lead nickel niobium oxide (Pb<sub>3</sub>NiNb<sub>2</sub>O<sub>9</sub>) [Cm] by PBE+U -> lattice constant a 5.745 Å, lattice constant b 17.26 Å, lattice constant c 4.243 Å, β of the conventional cell 90.50 °
In3GaAlN5 [Cm] by PBEsol -> lattice constant a 10.48 Å, lattice constant b 3.012 Å, lattice constant c 7.939 Å, density 7.231 g/cm³, mean distance to the nearest neighbour 2.067 Å, β of the conventional cell 110.4 °
C14 HfAl<sub>2</sub> [P6<sub>3</sub>/mmc] by PBEsol -> lattice constant a 5.209 Å, lattice constant c 8.641 Å, density 7.604 g/cm³, mean distance to the nearest neighbour 2.732 Å, shortest distance from Al to its first shell of neighbours 2.541 Å, longest distance from Al to its first shell of neighbours 2.668 Å; vs measured: a = 5.25, c = 8.68 Å, density = 7.532 g/cm³ (X-ray)
geikielite (MgTiO<sub>3</sub>) [R-3] by LDA -> lattice constant a 5.000 Å, lattice constant c 13.68 Å, density 4.042 g/cm³, mean distance to the nearest neighbour 1.884 Å; vs measured: a = 5.056, c = 13.902 Å (geikielite, powder, 298 K, average of database entries), density = 3.85 g/cm³ (hexagonal, 298 K)
AgAsO2 [C2], +1.5% uniaxial strain along [001] by PBEsol -> lattice constant a 9.271 Å, lattice constant b 4.431 Å, lattice constant c 6.796 Å, density 5.466 g/cm³, mean distance to the nearest neighbour 1.899 Å, shortest distance from Ag to its first shell of neighbours 2.295 Å
barium zirconium titanium oxide (Ba<sub>2</sub>ZrTiO<sub>6</sub>) [Fm-3m] by LDA -> lattice constant a 8.084 Å, density 6.410 g/cm³, mean distance to the nearest neighbour 2.152 Å, shortest distance from Zr to its first shell of neighbours 2.081 Å, longest distance from Zr to its first shell of neighbours 2.081 Å
indium aluminum antimonide (In<sub>2</sub>AlSb<sub>3</sub>) [P3m1], +2% [11-20] uniaxial strain by LDA -> lattice constant a 4.467 Å, lattice constant c 10.87 Å, density 5.425 g/cm³, mean distance to the nearest neighbour 2.707 Å, shortest distance from In to its first shell of neighbours 2.759 Å, longest distance from In to its first shell of neighbours 2.788 Å
Fe<sub>2</sub>PBr [R-3m] by PBEsol -> lattice constant a 3.424 Å, lattice constant c 17.23 Å, density 6.336 g/cm³, mean distance to the nearest neighbour 2.330 Å
silver lead oxide (Ag<sub>2</sub>PbO<sub>2</sub>) [C2/c] by PBE -> lattice constant a 8.798 Å, lattice constant b 9.129 Å, lattice constant c 6.238 Å, density 8.094 g/cm³, mean distance to the nearest neighbour 2.140 Å, β of the conventional cell 131.8 °; vs measured: b = 8.704 Å (crystal structure refinement, on the paper's own axes)
alpha-SnS, -3% equibiaxial strain in (100) by rev-vdW-DF2 -> lattice constant a 11.52 Å, lattice constant b 3.903 Å, lattice constant c 4.188 Å, density 5.320 g/cm³, mean distance to the nearest neighbour 2.653 Å, shortest distance from Sn to its first shell of neighbours 2.653 Å; vs measured: SnS (Pnma): a = 11.19, b = 3.98, c = 4.33 Å (295 K, synchrotron powder XRD, on the paper's own axes); unstrained SnS (orthorhombic, Pnma): density = 5.08 g/cm³
Mn-Co-Ni compound MnCoNi<sub>2</sub> [Pmmm], -1% [001] uniaxial strain by PBEsol -> lattice constant a 2.460 Å, lattice constant b 3.524 Å, lattice constant c 4.891 Å, density 9.058 g/cm³, mean distance to the nearest neighbour 2.422 Å, shortest distance from Co to its first shell of neighbours 2.446 Å
CoIr2NiSi4 [Pm], -0.5% biaxial strain in the (001) plane by PBE -> lattice constant a 5.279 Å, lattice constant b 3.307 Å, lattice constant c 6.113 Å, density 9.559 g/cm³, mean distance to the nearest neighbour 2.350 Å, shortest distance from Si to its first shell of neighbours 2.312 Å
platinum silicide (Pt<sub>2</sub>Si) [P6<sub>3</sub>/mmc], external pressure of 8 GPa by PBEsol -> lattice constant a 4.088 Å, density 16.49 g/cm³, mean distance to the nearest neighbour 2.498 Å, shortest distance from Pt to its first shell of neighbours 2.360 Å, change in volume -3.835 %; vs measured: Pt2Si (α, ZrH2 type, I4/mmm) at ambient pressure: density = 15.196 g/cm³ (at 34 at.% Si, X-ray density)
titanium oxide (Ti<sub>2</sub>O<sub>3</sub>) [R-3m] by PBE -> lattice constant a 6.207 Å, lattice constant c 10.57 Å, density 2.029 g/cm³, mean distance to the nearest neighbour 1.821 Å, shortest distance from Ti to its first shell of neighbours 1.821 Å, longest distance from Ti to its first shell of neighbours 1.821 Å; vs measured: Ti2O3 (trigonal, R-3c): density = 4.6 g/cm³
Sc2V2NiAg [P4/mmm] by PBEsol -> lattice constant a 2.967 Å, lattice constant c 10.85 Å, density 6.232 g/cm³, mean distance to the nearest neighbour 2.696 Å
calcium copper silicide (CaCu<sub>2</sub>Si<sub>2</sub>) [I4/mmm], external pressure of 6 GPa by LDA -> lattice constant a 3.900 Å, lattice constant c 9.603 Å, density 5.079 g/cm³, mean distance to the nearest neighbour 2.446 Å; vs measured: CaCu2Si2 (I4/mmm) at ambient pressure: a = 4.04, c = 10 Å
Cu2H2OS [Pm] by PBE -> lattice constant a 4.294 Å, lattice constant b 3.759 Å, lattice constant c 4.412 Å, density 4.131 g/cm³, mean distance to the nearest neighbour 1.487 Å, β of the conventional cell 90.03 °
WGeSi [I4mm] by PBEsol -> lattice constant a 3.253 Å, lattice constant c 7.999 Å, density 11.17 g/cm³, mean distance to the nearest neighbour 2.625 Å, shortest distance from W to its first shell of neighbours 2.629 Å, longest distance from W to its first shell of neighbours 2.726 Å
In3P2Sb [P3m1], -2% biaxial strain in the (0001) plane by PBEsol -> lattice constant a 4.207 Å, lattice constant c 10.70 Å, density 5.348 g/cm³, mean distance to the nearest neighbour 2.569 Å, shortest distance from P to its first shell of neighbours 2.524 Å, longest distance from P to its first shell of neighbours 2.563 Å
molybdenum chromium silicide (MoCr<sub>2</sub>Si<sub>6</sub>) [C222] by PBE -> lattice constant a 4.505 Å, lattice constant b 7.755 Å, lattice constant c 6.440 Å, density 5.439 g/cm³, mean distance to the nearest neighbour 2.481 Å, shortest distance from Si to its first shell of neighbours 2.454 Å
Sb<sub>2</sub>S<sub>3</sub> [Pnma], +1.5% [010] uniaxial strain by PBE+D3(BJ) -> lattice constant a 11.13 Å, lattice constant b 3.903 Å, lattice constant c 10.86 Å, density 4.782 g/cm³, mean distance to the nearest neighbour 2.546 Å, shortest distance from S to its first shell of neighbours 2.500 Å; vs measured: Sb2S3 (Pnma): a = 11.311, b = 3.836, c = 11.227 Å (300 K, powder XRD, on the paper's own axes); unstrained Sb2S3 (stibnite, Pnma): density = 4.5 g/cm³
Lu2PBi [R-3m] by PBEsol -> lattice constant a 4.010 Å, lattice constant c 20.77 Å, density 10.16 g/cm³, mean distance to the nearest neighbour 2.823 Å
Ge3SiO8 [Immm], -2.4% uniaxial strain along [100] by PBE -> lattice constant a 5.569 Å, lattice constant b 6.311 Å, lattice constant c 6.325 Å, density 5.587 g/cm³, mean distance to the nearest neighbour 1.828 Å, shortest distance from Si to its first shell of neighbours 1.775 Å
Y-Fe-Cd compound Y<sub>5</sub>Fe<sub>5</sub>Cd [Cmcm] by PBE -> lattice constant a 4.288 Å, lattice constant b 10.24 Å, lattice constant c 20.75 Å